Simulation summary

Q: What does rigid-ion Morse (force field) give for tetragonal ordered ZrGe0.5Si0.5O4 (space group No. 82) (+2% biaxial strain in the (100) plane)?
A: The atomic volume is 10.5 Å³ per atom.

Task: estimate the DFT (PBE) result for CsRbH2 (space group P4/mmm).
Answer: atomic volume 26.3 Å³ per atom

Task: estimate the rev-vdW-DF2 result for orthorhombic GeS (space group Pnma) (+3.6% biaxial strain in the (100) plane).
Answer: a-axis lattice constant 10.41 Å, unit-cell parameter b 3.820 Å, unit cell dimension c 4.433 Å, ρ 3.945 g/cm³, nearest-neighbor distance averaged over all atoms 2.449 Å and shortest S–X distance (X in the first shell) 2.449 Å
As measured, GeS (Pnma) has a = 10.44, b = 3.65, c = 4.3 Å (diffraction, on the paper's own axes). As measured, unstrained GeS (orthorhombic, Pnma) has a density of 4.24 g/cm³ (single crystal, calculated from X-ray cell).

Task: estimate the DFT-LDA result for monoclinic HfCl4 (space group No. 13) (remark: doubtful).
Answer: harmonic average of the effective mass of holes over crystal directions 1.259 m_0

Task: estimate the DFT (PBE) result for monoclinic ordered Sn0.5Ge0.5O2 (space group No. 14) (+1% biaxial strain in the (001) plane).
Answer: calculated band gap 0.66 eV

Task: estimate the DFT (PBE) result for CrB-type VB (space group Cmcm) (-0.75% biaxial strain in the (001) plane).
Answer: a-axis lattice constant 3.023 Å, unit-cell parameter b 7.976 Å, unit cell dimension c 2.975 Å, ρ 5.719 g/cm³, nearest-neighbor distance averaged over all atoms 2.008 Å and shortest V–X distance (X in the first shell) 2.227 Å
In the lab, VB (Cmcm) shows a = 3.059, b = 8.046, c = 2.971 Å (polycrystal, X-ray diffraction, on the paper's own axes). In the lab, unstrained VB (Cmcm) shows a density of 5.62 g/cm³ (X-ray density).

Q: What does DFT (PBE) give for trigonal SnZr2SrBa2O9 (space group No. 156) (+1% biaxial strain in the (0001) plane)?
A: The a-axis lattice constant is 5.996 Å, the unit cell dimension c is 7.212 Å, the ρ is 5.971 g/cm³, the nearest-neighbor distance averaged over all atoms is 2.269 Å, the shortest Sr–X distance (X in the first shell) is 2.905 Å and the distance from strontium to the furthest atom in its first coordination sphere is 2.998 Å.

Q: What does MACE-MPA-0 (machine-learned potential) give for orthorhombic ordered InTe0.25Se0.25S0.5 (space group No. 42)?
A: The E_form is -0.40 eV/atom.

Task: estimate the revPBE result for hexagonal K5TeCl3 (space group No. 189) (remark: doubtful).
Answer: harmonic average of the effective mass of holes over crystal directions 0.972 m_0

Q: What does DFT (r2SCAN) give for tetragonal Ti11MgSi8 (space group No. 83) (+1.6% biaxial strain in the (001) plane, other dimensions held)?
A: The density of electronic states g(E) within roughly 0.4 eV on either side of the Fermi level is 0.703 states/eV per atom.

Q: What does MACE-MPA-0 (machine-learned potential) give for trigonal Al2CuPt2 (space group No. 156)?
A: The VRH shear modulus G is 42.55 GPa, the isotropic Young's modulus in the Voigt–Reuss–Hill (VRH) scheme is 116.3 GPa, the elastic stiffness c11 is 200.6 GPa, the elastic stiffness c12 is 117.8 GPa, the elastic stiffness c13 is 104.6 GPa and the elastic stiffness c33 is 261.1 GPa.

Task: estimate the DFT-LDA result for hexagonal AlBNAs (space group No. 187) (+1% biaxial strain in the (0001) plane).
Answer: atomic volume 15.4 Å³ per atom

Task: estimate the r2SCAN+D3(BJ) result for tetragonal Ca2SrF6 (space group No. 139) (-1% biaxial strain in the (001) plane).
Answer: εs 6.8

Q: What does PET-OMat-S (machine-learned potential) give for tetragonal GaAuRe2 (space group No. 123)?
A: The E_form is 0.49 eV/atom.

Q: What does DFT-LDA give for orthorhombic CaCsI2Br (space group No. 47) (-1% biaxial strain in the (001) plane)?
A: The ΔE vs. the undeformed cell is 1.293 meV atom⁻¹ and the direction-averaged in-plane stress σip (positive for tension) is -0.568 GPa.

Q: What does DFT (PBEsol) give for SnSi5Ge6 (space group Pmm2) (-0.5% uniaxial strain along [100])?
A: The distance from germanium to the furthest atom in its first coordination sphere is 2.609 Å and the mean transverse strain ε_trans is 0.102 %.

Task: estimate the SevenNet-l3i5 (machine-learned potential) result for tetragonal HfGeZr2S8 (space group No. 111) (remark: without LO-TO splitting).
Answer: highest Γ-point phonon frequency 340 cm⁻¹

Task: estimate the hybrid DFT (HSE06) result for orthorhombic SnSi2O6 (space group No. 21).
Answer: calculated band gap 4.94 eV

Task: estimate the DFT (PBEsol) result for orthorhombic ordered Sn0.25Ge0.25Si0.5O2 (space group No. 35).
Answer: E_form -2.22 eV/atom

Task: estimate the PBE+D3(BJ) result for monoclinic ordered BiSbSe1.5Te1.5 (space group No. 8) (at 4.5 GPa).
Answer: a-axis lattice constant 18.94 Å, unit-cell parameter b 4.104 Å, unit cell dimension c 7.107 Å, ρ 7.764 g/cm³, nearest-neighbor distance averaged over all atoms 2.876 Å and shortest Bi–X distance (X in the first shell) 2.837 Å

Q: What does MACE-MPA-0 (machine-learned potential) give for Hf2GeO6 (space group P-3m1)?
A: The VRH shear modulus G is 94.89 GPa, the isotropic Young's modulus in the Voigt–Reuss–Hill (VRH) scheme is 250.5 GPa, the elastic stiffness c11 is 362.9 GPa, the elastic stiffness c12 is 158.5 GPa, the elastic stiffness c13 is 192.7 GPa and the elastic stiffness c33 is 281.5 GPa.

Q: What does PW91 give for monoclinic Ni3Fe2Mn (space group No. 10)?
A: The density of electronic states g(E) within roughly 0.2 eV on either side of the Fermi level is 0.778 states/eV per atom, the spin polarization around the Fermi energy is -25.30 % and the maximum atom-resolved spin moment is 3.092 Bohr magnetons.

Q: What does DFT (PBEsol) give for cubic PbF2 (space group No. 225)?
A: The calculated Eg^dir is 4.461 eV.
Measurements on PbF2 (Fm-3m) find a band gap of 5.0 eV (CaF2 type, approximate).

Q: What does SevenNet-0 (machine-learned potential) give for monoclinic In2Sc2YN5 (space group No. 8) (remark: without LO-TO splitting)?
A: The highest Γ-point phonon frequency is 549 cm⁻¹.